Simulation summary

According to GGA-PBEsol, Nb2W2Al11Zn (Cm) (far pair) has an electronic density of states near the Fermi level (within about 0.4 eV) of 0.271 states/eV per atom and a pair interaction energy (negative = attractive) of 0.146 eV.
According to rSCAN, NaRb (Pm-3m, #221) has an electronic density of states near the Fermi level (within about 0.4 eV) of 0.591 states/eV per atom.
At the PET-OMAD-S (machine-learned potential) level, the (11-20) surface of AlScN2 (P3m1, #156) (d_slab = 10.0 Å) shows a specific surface energy of 1.5 J/m².
At the PBE+D3 level, Hg substituting for Li in LiAlPI (R3m) (1 in 7) (remark: doubtful: it includes the strain energy of another functional's geometry) shows a substitution energy of 0.6 eV.
At the HSE level, a (11-20) film of CsRbI2 (about 11 Å thick ({110} on the underlying cubic axes), with Tl for the outermost Rb) shows a conduction band minimum below the vacuum level of 1.6 eV.
According to PBE+D3(BJ), GaInS2 (P-3m1, #164) has a hole conductivity effective mass (directional harmonic mean) of 0.312 m_0.
At the r²SCAN level, Pd2CaAs2 (I4/mmm, #139) shows an electronic density of states near the Fermi level (within about 0.4 eV) of 0.391 states/eV per atom.
At the r²SCAN+rVV10 level, Mn_V in hexagonal VB2 (on 1 of 8 sublattice sites) shows an electronic density of states near the Fermi level (within about 0.4 eV) of 0.367 states/eV per atom, a spin polarisation in the vicinity of the Fermi level of 2.78 %, a cell spin magnetic moment of 4.104 μ_B and a largest local magnetic moment (spin contribution) of 2.869 μ_B.
According to PET-OMat-S (machine-learned potential), NiCu3 (Pm-3m, #221) has an atomic volume of 11 Å³/atom.
At the PET-OMat-S (machine-learned potential) level, V_Ge^{×} in GeSb2SeTe3 (R3m, #160) (28-atom supercell, elemental reference states) (remark: doubtful: it includes the strain energy of another functional's geometry) shows a defect formation energy of 0.8 eV.
At the GGA-PBEsol level, Nb_Ta^{×} in NbTaVC3 (P-1, #2) (cell size N_atoms = 24) shows an average nearest-neighbor outward relaxation at the defect site of 0.009 Å and a max. displacement of host atoms of 0.072 Å.
At the r²SCAN level, WRuSi (P-62m) shows an electronic density of states near the Fermi level (within about 0.4 eV) of 0.807 states/eV per atom.
According to GGA-PBE, NbHfC2 (P3m1, #156) has an electronic density of states near the Fermi level (within about 0.4 eV) of 0.445 states/eV per atom.
At the r²SCAN level, Sn3Na (Pm-3m, #221) shows an a-axis length of 4.712 Å, a calculated density of 6.018 g/cm3, an average distance from each atom to its closest neighbor of 3.332 Å and an average nearest-neighbor distance around Sn (CN = 12) of 3.332 Å.
At the r²SCAN level, Si_Ga in A15 GaMo3 (on 1 of 8 sublattice sites) shows an a-axis length of 4.938 Å, a doped-site bond distance d_avg, averaged over the 12 nearest neighbours of 2.742 Å and a change in cell volume per atom of -0.434 %.
At the r²SCAN level, Sn3TiO8 (P3m1, #156) shows an electron band mass of 0.54 m_0.
At the AM05 level, the (001) surface of Al4GeO8 (C2/m, #12) (d_slab = 22.8 Å) (remark: doubtful: it includes the strain energy of another functional's geometry) shows a specific surface energy of 1.8 J/m².
At the GGA-PBE level, CdZnO2 (P-4m2, #115) shows an energy of mixing ΔE_mix (reference states: ZnO and CdO, both in space group F-43m) of 22.33 meV atom⁻¹.
According to GGA-PBEsol, Mg3STe2 (Immm, #71) has an atomic volume of 23 Å³/atom.
At the PW91 level, Zr substituting for Ta in TaWSi4 (C2/m) (1 in 6) shows an electronic density of states near the Fermi level (within about 0.4 eV) of 0.257 states/eV per atom.
According to HSE06@PBE, the (0001) surface of alpha-quartz SiO2 (d_slab = 11.0 Å) has a computed minimum direct band gap of 5.504 eV. Experimentally, bulk SiO2 (P42/mnm) has an optical gap of 8.75 eV (single crystal, 290 K, optical absorption threshold).
At the LAK level, Pb_Al in alpha-AlLiO2 (R-3m, #166) (+1% biaxial strain in the (0001) plane (cubic {111}), 1 in 13 substituted) (remark: doubtful: it includes the strain energy of another functional's geometry) shows a substitution energy of 10.3 eV.
At the vdW-DF-cx level, the (111) surface of Cu2Ni (Fm-3m, #225) (d_slab = 9.5 Å) (remark: doubtful: it includes the strain energy of another functional's geometry) shows a specific surface energy of 1.3 J/m².
At the PBE+D3(BJ) level, V_S^{×} (site 4 of 7) in Sn4S7Se (Pm, #6) (24-atom supercell, elemental reference states) shows a defect formation energy of 1.7 eV.